| compound | symmetry | case | theory | remark | result | experiment |
|---|---|---|---|---|---|---|
| KLa₂NbO₆ | P3̄1m, No. 162 | NM calculation | DFT (r2SCAN) | - | density 3.95 g/cm³; cohesive energy 6.31 eV/atom | - |
| Mn₂VCl₆ | P3̄1m, No. 162 | - | DFT-PBE | - | formation energy -1.16 eV/atom | - |
| NaAgPb₂F₁₁ | P1̄, No. 2 | - | DFT (r2SCAN) | - | magnetic moment 0.00 μB/atom | - |
| Hg₃AlCl₄ | P1̄, No. 2 | - | r2SCAN+D4 | - | density 5.83 g/cm³ | - |
| LiAgFeF₆ | C2, No. 5 | - | r2SCAN+U | - | theoretical band gap 1.33 eV | - |
| Zr3Fe4Ge4 | I4/mmm | - | DFT (r2SCAN) | the magnetic order is undecided | magnetic moment 0.96 μB/atom | - |
| rocksaline MgMoN₂ | - | - | the RPA on the volume (on PBEsol's orbitals) | - | volume by the RPA 9.70 Å³ per atom | volume 9.68 Å³/atom (298 K, diffraction) |
| KZn₂Sb₂ | I4/mmm, No. 139 | - | r2SCAN+rVV10 | - | density 5.08 g/cm³; cohesive energy 2.29 eV/atom; states at Fermi level 0.20 per eV per atom | - |
| W2CoNiSi2 | Cmcm | - | DFT (r2SCAN) | - | volume 12.0 Å³/atom | - |
| TbAcFe2O6 | Pmc21 | - | r2SCAN+U | 4f moments left out | magnetic moment 0.00 μB/atom | - |
| α-NaNH₂ | Fddd, No. 70 | - | hybrid DFT (HSE06) | - | theoretical band gap 3.32 eV | - |
| La2MoH6 | Fm-3m | - | r2SCANh | - | theoretical band gap 0.65 eV | - |
| HgAs₂ | C2/m, No. 12 | - | rev-vdW-DF2 | - | magnetic moment 0.00 μB/atom | - |
| ordered Ta₁.₅Nb₁.₅Au | R32, No. 155 | - | DFT (r2SCAN) | the magnetic order is undecided | largest atomic moment 0.15 μB; magnetisation 0.11 T; size of the spin polarisation at Fermi level 17 %; lead of parallel spins over the best other order 2 meV per magnetic atom | - |
| Li₂FeO₃ | P3₁, No. 144 | - | r2SCAN+U | - | largest atomic moment 3.34 μB; magnetisation 0.93 T; lead of parallel spins over the best other order 26 meV per magnetic atom | - |
| LiSbF6 | P312 | - | DFT-PBE | - | theoretical least direct gap 4.90 eV | - |
| KLiP2S6 | P1 | - | r2SCAN+rVV10 | - | volume 22.6 Å³/atom | - |
| TiTa₂Os₂ | R3̄m, No. 166 | - | DFT-PBE | - | density 16.31 g/cm³; energy above competing phases 123 meV/atom; cohesive energy 8.03 eV/atom; states at Fermi level 0.61 per eV per atom | - |
| Ni₃Bi₂S₂ | I2₁3, No. 199 | - | DFT (r2SCAN) | - | theoretical band gap 0.00 eV | Ni3Bi2S2 (C2/m): band gap 0 eV (a metal, no gap) |
| YCo₂B₅C | Imm2, No. 44 | - | DFT-PBE | - | magnetic moment 0.00 μB/atom | - |
| MgNi₁₁ | Cmmm, No. 65 | - | DFT (r2SCAN) | - | largest atomic moment 0.86 μB; magnetisation 0.65 T; size of the spin polarisation at Fermi level 70 %; lead of parallel spins over the best other order 70.2 meV per magnetic atom | - |
| BaCo₄S₄ | Cmmm, No. 65 | - | DFT (r2SCAN) | - | formation energy -0.82 eV/atom | - |
| TbAlS₃ | R3m, No. 160 | - | r2SCAN+rVV10 | - | density 4.03 g/cm³; energy above competing phases 126 meV/atom | - |
| NbW3B2 | Fmm2 | - | DFT (r2SCAN) | - | shear modulus 181.2 GPa; Young's modulus 456 GPa | - |
| Sr3CrRh2O9 | P4/mmm | - | DFT (r2SCAN) | the magnetic order is undecided | magnetic moment 0.03 μB/atom | - |
| K₂PdH₆ | Fm3̄m, No. 225 | start: HSE06 | GW (G₀W₀@HSE06) | - | theoretical band gap 6.27 eV | - |
| TiS | P-6m2 | - | DFT (r2SCAN) | - | density 4.47 g/cm³; energy above competing phases -124 meV/atom; cohesive energy 5.47 eV/atom; states at Fermi level 0.15 per eV per atom | TiS (hexagonal, P63/mmc): density 4.46 g/cm³ (theoretical density) |
| RuTcBr₂Cl₄ | C2/m, No. 12 | - | r2SCAN+rVV10 | - | formation energy -0.78 eV/atom | - |
| Pb₂AlBr₇ | P1, No. 1 | - | r2SCAN with spin-orbit coupling | - | spin splitting at the valence edge in r2SCAN 140 meV; Rashba coefficient of the valence edge in r2SCAN 0.79 eV Å; share of the valence edge's spins on one axis in r2SCAN 100 %; overall share of the valence edge's spins on one axis in r2SCAN 97 %; spin splitting at the conduction edge in r2SCAN 356 meV | - |
| EuPtSi₃ | I4mm, No. 107 | - | DFT-PBE | - | density 7.90 g/cm³; energy above competing phases -35 meV/atom; cohesive energy 4.98 eV/atom; states at Fermi level 0.48 per eV per atom | - |
| SrMnCmO₄ | I4mm, No. 107 | - | DFT (r2SCAN) | - | volume 13.0 Å³/atom | - |
| Cs2Ba2Sr2W2O11 | P1 | - | DFT-PBEsol | - | volume 16.9 Å³/atom | - |